Calculated properties

YGaAl2N4 (C2/m), +0.5% uniaxial strain along [100] | LAK (remark: doubtful: the cells may differ in a second way, such as a distortion that only some of them made, so their differences needn't come from the stated change) | atomic volume 10 A^3/atom
HfTiSe4 (Cmmm), +1.5% uniaxial strain along [100] | DFT-r2SCAN | atomic volume 25 A^3/atom
silica (#92), at 4 GPa | SevenNet-0 (machine-learned potential) | atomic volume 13 A^3/atom; vs expt.: SiO2 (P41212) at ambient pressure: volume = 14.11 Å³/atom (10 K, diffraction)
PbSnP2 (#160), (0001) biaxial strain, ε = +4.5% | PET-MAD-S 1.6+D3(BJ) (machine-learned potential) | atomic volume 33 A^3/atom
NbP (P-6m2) | PET-OMAD-S (machine-learned potential) | atomic volume 16 A^3/atom
Bi2Zn (#139) | PBE+D3(BJ) | atomic volume 26 A^3/atom
SrMgSe2 (#166) | PET-OMat-S+D3(BJ) (machine-learned potential) | atomic volume 25 A^3/atom
ZrNbF6 (Fm-3m) | MACE-MPA-0 (machine-learned potential) | atomic volume 19 A^3/atom
BAl2N3 (P63mc) | DFT-PBE | atomic volume 9 A^3/atom
Nb4TiN5 (I4/mmm) | DFT-PBE | atomic volume 11 A^3/atom
beta-germanium nitride, (0001) biaxial strain, ε = +2% | DFT-PBEsol | atomic volume 13 A^3/atom
ordered Sc0.4Ga0.2Al0.4N (#160) | DFT (LDA) | atomic volume 12 A^3/atom
MnZn (#221) | revPBE (remark: not the ground state) | atomic volume 14 A^3/atom; vs expt.: volume = 14.47 Å³/atom (diffraction)
indium tantalate (#65), (100) biaxial strain, ε = +1% | DFT-PBE | atomic volume 13 A^3/atom; vs expt.: unstrained InTaO4 (P2/c): volume = 11.98 Å³/atom (diffraction)
Zr2SSe3 (P3m1) | PBE+D3(BJ) | atomic volume 24 A^3/atom
PdRu3Ge4 (Pm) | DFT-r2SCAN | atomic volume 15 A^3/atom
ordered Ba0.5Sr0.5ZrO3 (#38), (100) biaxial strain, ε = +1.5% | DFT-PBEsol | atomic volume 15 A^3/atom
TaWC2 (#187) | DFT-PBE | atomic volume 13 A^3/atom
Ga2Al2Sb3As (Fmm2) | DFT-PBE | atomic volume 28 A^3/atom
CsCu2Br3 (Cmcm), at 2 GPa | vdW-DF2 | atomic volume 30 A^3/atom; vs expt.: CsCu2Br3 (Cmcm) at ambient pressure: volume = 29.52 Å³/atom (diffraction)
β-lithium aluminide | DFT-r2SCAN | atomic volume 16 A^3/atom
ordered Cd0.25Zn0.75O (#6) | PET-MAD-S 1.6 (machine-learned potential) | atomic volume 13 A^3/atom
CuSbCl2I2 (#156) | PBE+D3(BJ) | atomic volume 28 A^3/atom
ordered Sc0.5Al1.5BN3 (#1) | DFT-PBEsol | atomic volume 9 A^3/atom